HgZn₂Te₃ (Cc) | r2SCAN | enthalpy of formation -0.44 eV per atom
Ca₃Ni₃Al (Cmcm) | r2SCAN | enthalpy of formation -0.23 eV per atom
L21 Cu₂HfAl | r2SCAN | enthalpy of formation -0.36 eV per atom
Li5Fe3As2O10 (P1) | r2SCAN+U | enthalpy of formation -1.78 eV per atom
SrNiSi (P6̄m2) | r2SCAN | enthalpy of formation -0.42 eV per atom
Ir₂Si (Pnma) | r2SCAN | enthalpy of formation -0.49 eV per atom
Li₂TiV₂O₆ (C2/m) | r2SCAN+U | enthalpy of formation -2.67 eV per atom
Pd₂Au₃In₃ (Pbam) | r2SCAN+rVV10 | enthalpy of formation -0.36 eV per atom
Cu2ZnSnS4 (Pc) | r2SCAN | enthalpy of formation -0.57 eV per atom; vs experiment: Cu2ZnSnS4 (I-4): formation enthalpy = -467.6 kJ/mol
Er₄GaTe₃ (Cmmm) | r2SCAN+rVV10 | enthalpy of formation -1.34 eV per atom
K₃Cu₈Te₂S₄ (C2/m) | r2SCAN+rVV10 | enthalpy of formation -0.57 eV per atom
Sc₃Ga₃Al (C2/m) | r2SCAN | enthalpy of formation -0.63 eV per atom
In₂(CN₂)₃ (R3̄c) | r2SCAN+rVV10 | enthalpy of formation -0.07 eV per atom
SrCaGe (Pnma) | r2SCAN | enthalpy of formation -0.73 eV per atom
Nb₄W₃Mo₂ (P3̄m1) | r2SCAN | enthalpy of formation -0.09 eV per atom
LaMg₂ZnP₃ (P6₃/mmc) | r2SCAN | enthalpy of formation -1.00 eV per atom
ZnMnCl₄ (P2₁/c) | r2SCAN+U+rVV10 | enthalpy of formation -1.47 eV per atom
Zn₂TiON₂ (Cmc2₁) | r2SCAN | enthalpy of formation -1.24 eV per atom
Ga3AlP4 (I-42m) | r2SCAN | enthalpy of formation -0.58 eV per atom
Sr4Rh3C5 (C2/m) | PBEsol | enthalpy of formation -0.13 eV per atom
Y₄HfN₅ (I4/m) | r2SCAN | enthalpy of formation -1.97 eV per atom
Cu₈Ge (I4/mmm) | r2SCAN | enthalpy of formation 0.01 eV per atom
Sr₂CaTeO₆ (P2₁/c) | r2SCANh | enthalpy of formation -2.62 eV per atom
Y₂AlTe (Cmcm) | r2SCAN | enthalpy of formation -1.06 eV per atom
scheelite-type KReO₄ | r2SCAN+rVV10 | enthalpy of formation -2.06 eV per atom; vs experiment: formation enthalpy = -1097 kJ/mol (298 K)
BaYAgTe₃ (Cmcm) | HSE06 | enthalpy of formation -1.49 eV per atom
Li₃AsO₄ (Pmn2₁) | r2SCANh | enthalpy of formation -2.10 eV per atom; vs experiment: formation enthalpy = -1702 kJ/mol (298 K, Barin's thermochemical tables)
BaZnO₂ (P3₁21) | r2SCAN+rVV10 | enthalpy of formation -2.31 eV per atom
FeTaO₄ (P2/c) | r2SCAN | enthalpy of formation -2.50 eV per atom
anti-K2NiF4-type Ba₄As₂O | r2SCAN | enthalpy of formation -1.77 eV per atom
CdZn₂Se₃ (Cc) | r2SCAN | enthalpy of formation -0.81 eV per atom
Bi₂MgO₆ (P4₂/mnm) | HSE06 | enthalpy of formation -1.19 eV per atom